{"compound": "rhombohedral GaN", "space_group": "R-3m, No. 166", "method": "PBEsol", "remark": "without LO-TO splitting", "maximum zone-center phonon frequency (no LO-TO splitting) [cm^-1]": 861, "lab value": "GaN (F-43m): highest zone-centre phonon 552 cm⁻¹"}
{"compound": "rhombohedral ordered MgSn0.5Si0.5O3", "space_group": "R3, No. 146", "method": "PBE", "remark": "without LO-TO splitting", "maximum zone-center phonon frequency (no LO-TO splitting) [cm^-1]": 674}
{"compound": "orthorhombic CrSeO6", "space_group": "Pmma, No. 51", "method": "PET-OMat-S (machine-learned potential)", "remark": "without LO-TO splitting", "maximum zone-center phonon frequency (no LO-TO splitting) [cm^-1]": 1015}
{"compound": "triclinic InGa2B3As2P4", "space_group": "P1, No. 1", "method": "PET-MAD-S 1.6 (machine-learned potential)", "remark": "without LO-TO splitting", "maximum zone-center phonon frequency (no LO-TO splitting) [cm^-1]": 691}
{"compound": "rocksalt HfC", "space_group": "Fm-3m, No. 225", "method": "r2SCAN", "remark": "without LO-TO splitting", "maximum zone-center phonon frequency (no LO-TO splitting) [cm^-1]": 423}
{"compound": "orthorhombic GaB3N3P", "space_group": "Pmm2, No. 25", "method": "PBE+D3(BJ)", "remark": "without LO-TO splitting", "maximum zone-center phonon frequency (no LO-TO splitting) [cm^-1]": 1299}
{"compound": "NiBr2", "space_group": "R-3m", "method": "LDA", "remark": "without LO-TO splitting", "maximum zone-center phonon frequency (no LO-TO splitting) [cm^-1]": 212}
{"compound": "Sn2C5Si", "space_group": "R3m", "method": "PET-OMAD-S (machine-learned potential)", "remark": "without LO-TO splitting", "maximum zone-center phonon frequency (no LO-TO splitting) [cm^-1]": 1134}
{"compound": "NbS2", "system": "sheet", "method": "GFN1-xTB (tight binding)", "remark": "without LO-TO splitting", "maximum zone-center phonon frequency (no LO-TO splitting) [cm^-1]": 348}
{"compound": "rhombohedral LiBiSe3", "space_group": "R-3c, No. 167", "method": "MACE-MPA-0 (machine-learned potential)", "remark": "doubtful: it relaxed to a cell whose proportions differ from the given one's by over 8%; without LO-TO splitting", "maximum zone-center phonon frequency (no LO-TO splitting) [cm^-1]": 368}
{"compound": "monoclinic In5BN3P3", "space_group": "Cm, No. 8", "method": "MACE-MPA-0 (machine-learned potential)", "remark": "without LO-TO splitting", "maximum zone-center phonon frequency (no LO-TO splitting) [cm^-1]": 816}
{"compound": "rhombohedral Li2AsBiO6", "space_group": "R3, No. 146", "method": "PET-OMAD-S+D3(BJ) (machine-learned potential)", "remark": "without LO-TO splitting", "maximum zone-center phonon frequency (no LO-TO splitting) [cm^-1]": 640}
{"compound": "FeSe", "system": "sheet", "method": "PBE", "remark": "doubtful; without LO-TO splitting", "maximum zone-center phonon frequency (no LO-TO splitting) [cm^-1]": 326}
{"compound": "tetragonal RbMg2AsSe", "space_group": "I-4m2, No. 119", "system": "-1.5% equibiaxial strain in (001)", "method": "PBEsol", "remark": "without LO-TO splitting", "maximum zone-center phonon frequency (no LO-TO splitting) [cm^-1]": 322}
{"compound": "cubic BaCaYAsO6", "space_group": "F-43m, No. 216", "method": "PBE", "remark": "without LO-TO splitting", "maximum zone-center phonon frequency (no LO-TO splitting) [cm^-1]": 752}
{"compound": "InGaSe2", "space_group": "P-3m1", "system": "+1.2% biaxial strain in the (0001) plane", "method": "PET-OMAD-S+D3(BJ) (machine-learned potential)", "remark": "without LO-TO splitting", "maximum zone-center phonon frequency (no LO-TO splitting) [cm^-1]": 264}
{"compound": "Lu2BiAlO6", "space_group": "I4/m", "method": "SevenNet-0 (machine-learned potential)", "remark": "without LO-TO splitting", "maximum zone-center phonon frequency (no LO-TO splitting) [cm^-1]": 782}
{"compound": "TaSSe", "space_group": "P3m1", "method": "PBE+D3(BJ)", "remark": "without LO-TO splitting", "maximum zone-center phonon frequency (no LO-TO splitting) [cm^-1]": 357}
{"compound": "B2 TaMo", "system": "+1.8% shear deformation between [001] and [110]", "method": "EAM (force field)", "remark": "without LO-TO splitting", "maximum zone-center phonon frequency (no LO-TO splitting) [cm^-1]": 181}
{"compound": "tetragonal ordered PbHf0.5Ti0.5O3", "space_group": "P4mm, No. 99", "method": "PBEsol", "remark": "without LO-TO splitting", "maximum zone-center phonon frequency (no LO-TO splitting) [cm^-1]": 777}
{"compound": "CuMnV2Te7", "space_group": "C2", "method": "PET-OMat-S (machine-learned potential)", "remark": "doubtful: it relaxed to a cell whose proportions differ from the given one's by over 8%; without LO-TO splitting", "maximum zone-center phonon frequency (no LO-TO splitting) [cm^-1]": 257}
{"compound": "tetragonal BaAg2Se2", "space_group": "I4/mmm, No. 139", "system": "+1% equibiaxial strain in (001)", "method": "SevenNet-0 (machine-learned potential)", "remark": "without LO-TO splitting", "maximum zone-center phonon frequency (no LO-TO splitting) [cm^-1]": 141}
{"compound": "SnSSe", "space_group": "P2/m", "system": "+1% uniaxial strain along [001]", "method": "PBE+D3", "remark": "without LO-TO splitting", "maximum zone-center phonon frequency (no LO-TO splitting) [cm^-1]": 295}
{"compound": "CuAu-I ordered In0.5Ga0.5As", "system": "+3% uniaxial strain parallel to [110]", "method": "PBE", "remark": "without LO-TO splitting", "maximum zone-center phonon frequency (no LO-TO splitting) [cm^-1]": 230}
{"compound": "cubic Fe3Sn", "space_group": "Pm-3m, No. 221", "method": "r2SCAN", "remark": "without LO-TO splitting", "maximum zone-center phonon frequency (no LO-TO splitting) [cm^-1]": 266}
{"compound": "rhombohedral MgGa5P4", "space_group": "R3m, No. 160", "method": "SevenNet-0 (machine-learned potential)", "remark": "without LO-TO splitting", "maximum zone-center phonon frequency (no LO-TO splitting) [cm^-1]": 332}
{"compound": "orthorhombic RuTe2", "method": "PBE", "remark": "without LO-TO splitting", "maximum zone-center phonon frequency (no LO-TO splitting) [cm^-1]": 228, "lab value": "RuTe2 (Pa-3): highest zone-centre phonon 247 cm⁻¹ (single crystal, 80 K, far-infrared reflectance peak)"}
{"compound": "rhombohedral ordered InGa0.5Al0.5S3", "space_group": "R3, No. 146", "method": "SevenNet-l3i5+D3(BJ) (machine-learned potential)", "remark": "without LO-TO splitting", "maximum zone-center phonon frequency (no LO-TO splitting) [cm^-1]": 354}
{"compound": "A15 V3Si", "space_group": "Pm-3n", "system": "at 4 GPa", "method": "PBEsol", "remark": "without LO-TO splitting", "maximum zone-center phonon frequency (no LO-TO splitting) [cm^-1]": 365}
{"compound": "tetragonal ordered Zn0.5Hg0.5Se", "space_group": "P-4m2, No. 115", "method": "LDA", "remark": "without LO-TO splitting", "maximum zone-center phonon frequency (no LO-TO splitting) [cm^-1]": 215}
{"compound": "rhombohedral NbSn3S8", "space_group": "R-3m, No. 166", "method": "r2SCAN", "remark": "without LO-TO splitting", "maximum zone-center phonon frequency (no LO-TO splitting) [cm^-1]": 342}
{"compound": "cubic Ba2ZrPbO6", "space_group": "Fm-3m, No. 225", "method": "PBEsol", "remark": "without LO-TO splitting", "maximum zone-center phonon frequency (no LO-TO splitting) [cm^-1]": 748}